Calculated properties

Within r2SCAN+rVV10, Cs3BeI5 (cesium beryllium iodide) in I4/mcm, tetragonal is found to have a pressure derivative of the average refractive index (dn/dP) of 54.42 10⁻³ per GPa, a highest photoelastic stress coefficient of 13.3 per TPa, a maximum M2 (longitudinal acoustic mode) of 60.2 10⁻¹⁵ s³/kg and a Brillouin figure (n⁷p²/ρv)_max of 337.9 10⁻⁹ m² s/kg.
Within r2SCAN+rVV10, averaged at 300 K, gamma-lead orthovanadate is found to have a mean hole effective mass mh* of 1.78 m₀.
Within PBEsol, the Ba-Ir-Al compound BaIr2Al9 in P6/mmm, hexagonal is found to have a 300 K nanowire resistivity for a square cross section 8 nm on a side of 38.3 μΩ cm.
Within r2SCAN+rVV10, without spin-orbit coupling, CaMg3Ni2H8 (calcium magnesium nickel hydride) in C2/c, monoclinic is found to have a conduction-band effective mass of 1.12 m₀.
La2PCl in R-3m was studied in r2SCAN+rVV10, where its total magnetic moment per atom equals 0.0 Bohr magnetons per atom.
Within r2SCAN, Rb3TbF6 (rubidium terbium fluoride) in I4/m, tetragonal is found to have an average volume per atom of 21 A^3/atom.
Ca1 La2 O3 Te1 in C2/m, monoclinic was studied in r2SCAN, where its crystallographic density Dx equals 5.52 g/cc, its signed distance to the hull of all other phases (positive above) equals 76 meV atom⁻¹ and its crystal binding energy relative to isolated atoms equals 6.17 eV per atom.
Within r2SCAN, RbScS2 in R-3m is found to have an average volume per atom of 24 A^3/atom. Experiment gives RbScS2 (R-3m) a volume of 23.98 Å³/atom (293 K, diffraction).
cesium hexafluorotantalate in Iba2, orthorhombic (spin-unpolarized) was studied in r2SCAN, where its average volume per atom equals 20 A^3/atom.
Within r2SCAN, the Ni-In-Ga compound Ni3InGa2 in P6/mmm, hexagonal is found to have a signed distance to the hull of all other phases (positive above) of -1 meV atom⁻¹ and a D(EF) of 0.45 per eV per atom.
Ba1 Ge1 K1 P2 in Fmmm, orthorhombic was studied in r2SCAN+rVV10, where its ΔEf equals -0.8 eV per atom.
Within r2SCAN, Al4 Cu1 Sb3 Te2 in I-4m2, tetragonal is found to have an ε_elec from r2SCAN of 9.62.